Calculations on YSc6InN8 (C2/m) with r2SCAN yield a calculated min. direct gap of 0.769 eV.
Calculations on orthorhombic Pb3 S1 Se2 (Immm) with HSE06 yield a calculated min. direct gap of 0.877 eV.
Experimentally, unstrained Si (Fd-3m) has a volume of 20.02 Å³/atom (298 K, diffraction). With LDA, we obtain for simple cubic Si ((111) in-plane biaxial strain of -1%) a volume per atom of 15.6 Å³ per atom.
With PET-OMat-S (machine-learned potential), we obtain for Hf2Ti2NbN5 (R3m) a polycrystalline shear modulus in the Voigt-Reuss-Hill approximation of 139.3 GPa, a Young's modulus E in the Hill approximation of 356.0 GPa, a C11 of 438.4 GPa, a C12 of 161.1 GPa, a C13 of 198.1 GPa and a C33 of 406.6 GPa.
With MACE-MPA-0 (machine-learned potential), we obtain for trigonal ordered Mg0.5Zn0.5O (P3m1) a bulk modulus B of 126 GPa.
With PBEsol, we obtain for NaAgCl2 (P-3m1) (-1.5% biaxial strain in the (0001) plane) a calculated min. direct gap of 1.504 eV.
With MACE-MPA-0 (machine-learned potential), we obtain for NbMoS2Se2 (R3m) (remark: doubtful: it includes the strain energy of another functional's geometry) an E_form of -0.80 eV/atom.
Calculations on tetragonal Pd3 V1 (I4/mmm) (in the unit cell of MnPd3) with WC yield a DOS within ~0.2 eV of E_F of 1.043 states/eV per atom, a spin polarization near E_F of 68.59 % and a largest local magnetic moment (spin contribution) of 1.062 μ_B.